Simulation summary

At the r2SCAN+rVV10 level, Ba₂Ir in P6₃/mmc shows a net moment of 0.00 μB/atom. At the r2SCAN level, N₄NaTaW₂ in P6₃/mmc shows a net moment of 0.00 μB/atom. According to r2SCAN, CeSi in Pnma (remark: the magnetic order is undecided) has a net moment of 0.00 μB/atom. Experiment gives CeSi (Pnma) a saturation moment per atom of 0.875 μB (orthorhombic FeB-type, single crystal). According to r2SCAN, Bi₂Cu₄O₆Y₃ in P-3m1 has a net moment of 0.00 μB/atom. According to r2SCAN+rVV10, As₃Cs₃Mg₂Zn in C2/m has a net moment of 0.00 μB/atom. At the r2SCAN+rVV10 level, Ba20OTe19 in Cc shows a net moment of 0.00 μB/atom. At the r2SCAN level, Nb₁₆O₃₂Sr₅ in C2 shows a net moment of 0.00 μB/atom. At the r2SCAN+D4 level, Ra5Hg4Sb2 in P-3m1 (remark: the magnetic order is undecided) shows a net moment of 0.06 μB/atom. At the r2SCAN+rVV10 level, K₂MgO₄Ti in Pca2₁ shows a net moment of 0.00 μB/atom. According to r2SCAN+rVV10, I₄K₃O₃Rb₃Sn₂ in P-3m1 has a net moment of 0.00 μB/atom. According to PBEsol, ordered Na₀.₅Li₂.₅Co₄Al₅ in P4mm has a net moment of 0.00 μB/atom. According to r2SCAN, Mg21Ta10N30 in P-1 has a net moment of 0.00 μB/atom. According to r2SCAN+U, Fe₁₁Li₇O₂₀ in C2/m (remark: the magnetic order is undecided) has a net moment of 0.39 μB/atom. At the r2SCAN level, Au₂Pd in P-3m1 shows a net moment of 0.00 μB/atom. According to r2SCAN+rVV10, S₂SeSnTi in Pnma has a net moment of 0.00 μB/atom. At the r2SCAN level, Ti4Ge2N3 in Cmce shows a net moment of 0.00 μB/atom. At the r2SCAN+rVV10 level, Sr5Mg8Hg4PbAs12 in C2/m shows a net moment of 0.00 μB/atom. According to r2SCAN+rVV10, As₃La₂Sr₂ in R-3m (remark: the magnetic order is undecided) has a net moment of 0.14 μB/atom. According to r2SCAN, delafossite YCuO2 in R-3m has a net moment of 0.00 μB/atom. According to r2SCAN+rVV10, Ba2SrBeO4 in P-3c1 has a net moment of 0.00 μB/atom. According to r2SCAN-L, orthorhombic GeNi in Pnma has a net moment of 0.00 μB/atom. At the r2SCAN level, Si₄₀V₁₇ in C2 (remark: the magnetic order is undecided) shows a net moment of 0.03 μB/atom. According to HSE06, Al15Ti8IrO40 in P1 has a net moment of 0.00 μB/atom. According to r2SCAN, Ca₂In₂O₅ in Cc has a net moment of 0.00 μB/atom. According to r2SCAN, Ba₃BeO₄ in R-3c has a net moment of 0.00 μB/atom. According to r2SCAN+rVV10, AlO₄RbTi in P-1 has a net moment of 0.00 μB/atom. At the r2SCAN level, AgLi₃S₆Se₂Y₄ in R-3m shows a net moment of 0.00 μB/atom. At the HSE06 level, CuLuS₂ in Pnma shows a net moment of 0.00 μB/atom. At the r2SCAN level, IrPt₃Sn₄ in P-3m1 shows a net moment of 0.00 μB/atom. At the BEEF-vdW level, Au2InAl2Sn in P-4m2 shows a net moment of 0.00 μB/atom. At the r2SCAN level, AlB₈V₂ in C2/m shows a net moment of 0.00 μB/atom. According to HSEsol, Mg₃SiTe₁₂Zn₈ in P1 has a net moment of 0.00 μB/atom.